First-principles data

| compound | space group | measured | functional | volume [Å³ per atom] |
|---|---|---|---|---|
| C49 HfSi2 | - | volume 16.23 Å³/atom (diffraction) | PET-OMAD-S (machine-learned potential) | 16 |
| RbBr | Pm-3m | RbBr (Fm-3m): volume 40.65 Å³/atom (diffraction) | PET-MAD-S 1.6 (machine-learned potential) | 35 |
| Li4Br3Cl | Pm-3m | - | DFT-PBEsol | 19 |
| AgCu | P4/nmm | - | DFT-r2SCAN | 14 |
| SnPd | Pnma | volume 18.74 Å³/atom (diffraction) | DFT-PBEsol | 19 |
| ilmenite NbLiO3 | - | volume 11.26 Å³/atom (diffraction) | optB88-vdW | 11 |
| W2VNbS7Se | Pm | - | optB88-vdW | 19 |
| hexagonal CdTe | - | CdTe (F-43m): volume 34.01 Å³/atom (diffraction) | MACE-MPA-0 (machine-learned potential) | 37 |